DFT results

With PBE+D3(BJ), we obtain for trigonal ordered In0.5Ga0.5Se0.75Te0.25 (P3m1, No. 156) (remark: doubtful) a VRH shear modulus G of 13.01 GPa, an E_Hill of 33.73 GPa, an elastic stiffness constant C11 of 59.11 GPa, an elastic stiffness constant C12 of 29.70 GPa, an elastic stiffness constant C13 of 11.23 GPa and an elastic stiffness constant C33 of 38.55 GPa. Calculations on rhombohedral Al5As2NP2 (R3m, No. 160) with MACE-MPA-0 (machine-learned potential) yield a VRH shear modulus G of 21.95 GPa, an E_Hill of 60.93 GPa, an elastic stiffness constant C11 of 105.3 GPa, an elastic stiffness constant C12 of 84.26 GPa, an elastic stiffness constant C13 of 65.36 GPa and an elastic stiffness constant C33 of 190.7 GPa. With PET-OMat-S (machine-learned potential), we obtain for WMo3N4 (C2/m) a VRH shear modulus G of 216.4 GPa, an E_Hill of 537.5 GPa, a VRH Poisson's ratio of 0.242, a longitudinal acoustic velocity (polycrystalline average) of 7.651 km s⁻¹, a vt (polycrystal) of 4.463 km s⁻¹ and a Debye temperature from elastic constants of 682.2 K. In experiments on Si (Fd-3m), the shear modulus is 66.6 GPa (isotropic aggregate from single-crystal elastic constants), the Young's modulus is 160 GPa (diamond), the C11 is 166 GPa (cubic, single crystal, 298 K), the C12 is 63.9 GPa (diamond cubic, single crystal, 300 K, picosecond acoustics phonon imaging), the C44 is 79.5 GPa (diamond cubic, single crystal, 300 K, picosecond acoustics phonon imaging) and the Poisson's ratio is 0.28 (cubic). With PET-OMat-S (machine-learned potential), we obtain for diamond cubic Si (Fd-3m) a VRH shear modulus G of 59.82 GPa, an E_Hill of 145.8 GPa, an elastic stiffness constant C11 of 147.1 GPa, an elastic stiffness constant C12 of 55.93 GPa, an elastic stiffness constant C44 of 71.74 GPa and a VRH Poisson's ratio of 0.218. With GGA-PBEsol, we obtain for trigonal Ge2S3Sn (P-3m1, No. 164) a VRH shear modulus G of 44.82 GPa, an E_Hill of 110.1 GPa, an elastic stiffness constant C11 of 122.6 GPa, an elastic stiffness constant C12 of 27.97 GPa, an elastic stiffness constant C13 of 49.82 GPa and an elastic stiffness constant C33 of 108.7 GPa. As measured, F2Ni (P42/mnm) has a shear modulus of 45.9 GPa (rutile, 300 K, Hill average from single-crystal elastic constants, ultrasonic pulse). With MACE-MPA-0 (machine-learned potential), we obtain for rutile F2Ni (P4_2/mnm, No. 136) a VRH shear modulus G of 33.20 GPa and an E_Hill of 89.80 GPa. Calculations on chalcopyrite AgGaTe2 with r²SCAN yield a VRH shear modulus G of 17.87 GPa, an E_Hill of 47.48 GPa, an elastic stiffness constant C11 of 62.69 GPa, an elastic stiffness constant C12 of 37.90 GPa and an elastic stiffness constant C13 of 39.14 GPa. Calculations on trigonal Al2Pt3Ti (P-3m1, No. 164) with PET-OMat-S (machine-learned potential) yield a VRH shear modulus G of 49.37 GPa, an E_Hill of 135.4 GPa, an elastic stiffness constant C11 of 284.8 GPa, an elastic stiffness constant C12 of 149.6 GPa, an elastic stiffness constant C13 of 128.9 GPa and an elastic stiffness constant C33 of 218.8 GPa. With r²SCAN, we obtain for antiperovskite Sr3SnO (Pm-3m) a VRH shear modulus G of 39.86 GPa, an E_Hill of 94.02 GPa, an elastic stiffness constant C11 of 98.05 GPa, an elastic stiffness constant C12 of 24.28 GPa, an elastic stiffness constant C44 of 41.98 GPa and a VRH Poisson's ratio of 0.179. With MACE-MPA-0 (machine-learned potential), we obtain for Fe3Rh3AsP2 (Pm) a VRH shear modulus G of 61.34 GPa and an E_Hill of 165.9 GPa. Calculations on trigonal Al2C4Hf3Ta3 (P3m1, No. 156) with MACE-MPA-0 (machine-learned potential) yield a VRH shear modulus G of 118.3 GPa, an E_Hill of 293.6 GPa, an elastic stiffness constant C11 of 378.6 GPa, an elastic stiffness constant C12 of 112.1 GPa, an elastic stiffness constant C13 of 110.5 GPa and an elastic stiffness constant C33 of 288.6 GPa. Calculations on V2Ir3Cu3 (P-4m2) with PET-OMat-S (machine-learned potential) yield a VRH shear modulus G of 81.43 GPa, an E_Hill of 217.2 GPa, an elastic stiffness constant C11 of 288.2 GPa, an elastic stiffness constant C12 of 188.0 GPa, an elastic stiffness constant C13 of 171.6 GPa and an elastic stiffness constant C33 of 317.4 GPa.